Computed values

With revPBE, we obtain for zircon-type ErPO4 a highest zone-center phonon frequency with LO-TO splitting of 1126 cm^-1.
Calculations on euclase (BeAlSiO4(OH)) with AM05 yield a lattice constant a of 4.646 angstrom, a b lattice parameter of 14.393 angstrom, a length of lattice vector c of 4.801 angstrom and a lattice angle β of 100.28 degrees. Experiment gives it c = 4.633 Å (euclase, monoclinic, single crystal, 300 K, P21/a setting, single-crystal XRD, on the paper's own axes).
With HLE17, we obtain for KY(TeO3)2 in Pnma (r2SCAN-optimized structure) a computed minimum direct band gap of 3.82 eV.
Calculations on L12 ScAl3 with HSEsol yield an average volume per atom of 16.8 Å³/atom.
With r2SCAN+rVV10, we obtain for LaIr3 in R-3m a net spin moment of 0.00 μ_B/atom.
With rVV10, we obtain for CsCl-type TlI an average volume per atom of 38.1 Å³/atom. In experiments on it, the volume is 36.99 Å³/atom (diffraction).
Calculations on Na2In2GeS6 in Cc with r2SCANh yield an average volume per atom of 25.6 Å³/atom. In the lab, Na2In2GeS6 (Cc) shows a volume of 25.07 Å³/atom (293 K, diffraction).
With r²SCAN, we obtain for perovskite NaOsO3 a rigidity modulus μ of the isotropic aggregate of 100 GPa, a polycrystalline elastic modulus E of 251 GPa, an elastic tensor component C11 of 303 GPa, an elastic tensor component C12 of 76.7 GPa, an elastic tensor component C13 of 152 GPa and an elastic tensor component C44 of 74.3 GPa.